{"compound": "rock-salt BaO", "space_group": "Fm3̄m", "system": "-2.4% biaxial strain parallel to (001)", "lab value": "unstrained BaO (Fm-3m): highest zone-centre phonon = 146 cm⁻¹ (infrared TO mode)", "method": "r²SCAN", "remark": "without LO-TO splitting", "highest phonon wavenumber at q = 0 (without LO–TO splitting) [cm^-1]": 156}
{"compound": "AgCu₂Ir₂", "space_group": "C2/m", "method": "PBEsol", "remark": "doubtful: it relaxed to a cell whose proportions differ from the given one's by over 8%; without LO-TO splitting", "highest phonon wavenumber at q = 0 (without LO–TO splitting) [cm^-1]": 232}